trigonal PbBr2 (plumbous bromide) [#164]; LDA (VWN) (remark: doubtful: it includes the strain energy of another functional's geometry); energy relative to the R-3m (form 1) structure: 0.080 meV/atom
alpha-aluminium trifluoride [#167], +1.5% [1-100]/[11-20] shear strain; optB88-vdW; energy relative to the unstrained cell: 0.563 meV/atom; shear stress: 1.111 GPa
orthorhombic Hf4Ti4Si5 [#65], +3% equibiaxial strain in (001); DFT (PBE); lattice constant a: 8.337 Å; lattice constant b: 9.036 Å; lattice constant c: 6.548 Å; density: 7.040 g/cm³; mean distance to the nearest neighbour: 2.646 Å; shortest distance from Hf to its first shell of neighbours: 2.689 Å
triclinic Zr7P4O8 [#2], [010] axis strained uniaxially by +1%; DFT (r2SCAN); volume: 16 Å³ per atom
BaSr2Ti3O9 [P-3m1], +0.75% biaxial strain in the (0001) plane; DFT (PBEsol); lowest optical phonon at the zone centre (negative if imaginary): -131.5 cm⁻¹; mean electronic relative permittivity: 6.526; long-wavelength refractive index (mean over directions): 2.554
orthorhombic YSc2Ga2N5 [#44], under uniaxial strain of +1.6% in the [001] direction, other dimensions fixed; DFT (r2SCAN); hole mass (harmonic mean over directions): 0.457 m_e; energy relative to the unstrained cell: 3.269 meV/atom; uniaxial stress, positive in tension: 5.433 GPa
Pb2ZrTiO6 [Imm2], +2.25% shear strain between [001] and [010]; rSCAN; calculated smallest direct gap: 3.140 eV
Mo2ZrTiN4 [Pmm2]; PET-OMat-S (machine-learned potential) (remark: without LO-TO splitting); highest zone-center phonon: 615 cm⁻¹
WSeO6 [P4/mmm]; DFT (PBE); density of states within about 0.2 eV of the Fermi level: 0.464 states/eV per atom
CdI2-type stannic selenide, +4.5% [1-100]/[11-20] shear strain; GW (G0W0@PBE); calculated smallest direct gap: 1.321 eV; vs observed: unstrained SnSe2 (CdI2 type, P-3m1): smallest direct gap 1.62 eV (single crystal, 300 K, forbidden direct transitions, optical absorption edge)
Pd3Cd3Sb2 [Pm], +1% biaxial strain in the (010) plane; DFT (PBEsol); density of states at the Fermi level: 0.419 states/eV per atom; energy relative to the unstrained cell: 0.922 meV/atom; mean in-plane stress, positive in tension: 0.682 GPa
orthorhombic MnNiZn2Te4 [#25], +2% biaxial strain in (001), no Poisson relaxation; DFT (PBEsol) (remark: doubtful); largest spin moment on one atom: 3.978 μB
tetragonal PbCaHf2O6 [#123]; DFT (PBEsol); volume: 14 Å³ per atom
Sb2Te2Se, sheet, +2% biaxial strain in its plane; DFT (PBEsol); electron affinity: 4.4 eV
tetragonal ZnSnO2 [#99]; PBE+D3; volume: 16 Å³ per atom
hexagonal TaWAs2Cl2 [#187], 4 GPa; PBE+D3(BJ); lattice constant a: 2.986 Å; lattice constant c: 13.47 Å; density: 9.353 g/cm³; mean distance to the nearest neighbour: 2.608 Å; shortest distance from W to its first shell of neighbours: 2.517 Å; longest distance from W to its first shell of neighbours: 2.517 Å
orthorhombic ordered Zr0.5Ti0.5O2 [#65], +1% equibiaxial strain in (001); rigid-ion Morse (force field); energy relative to the unstrained cell: 3.289 meV/atom; mean in-plane stress, positive in tension: 4.481 GPa
rhombohedral Cs2LiLuCl6 [#166], under uniaxial strain of +2.4% in the [11-20] direction, other dimensions fixed; DFT-LDA; mean distance to the nearest neighbour: 2.697 Å; shortest distance from Cl to its first shell of neighbours: 2.422 Å; longest distance from Cl to its first shell of neighbours: 2.626 Å
cubic zirconium(IV) oxide [#225]; r2SCAN+SOC; calculated band gap: 3.9 eV; vs observed: band gap 5.7 eV (cubic)
ZB indium monophosphide, +1.2% equibiaxial strain in (110); hybrid DFT (HSE06); calculated smallest direct gap: 0.903 eV; vs observed: unstrained InP (cubic (-43m), F-43m): band gap 1.35 eV
tetragonal BiBa2NbO6 [#123]; DFT (PBEsol); volume: 16 Å³ per atom
orthorhombic LuVGe4 [#22]; WC; density of states within about 0.2 eV of the Fermi level: 0.445 states/eV per atom
rhombohedral ZnSnO3 (zinc tin trioxide) [#155], 15 GPa; DFT (PBEsol); change in volume: -7.213 %
fcc iridium [#225]; SCAN; volume: 14 Å³ per atom; vs observed: volume 14.15 Å³/atom (diffraction)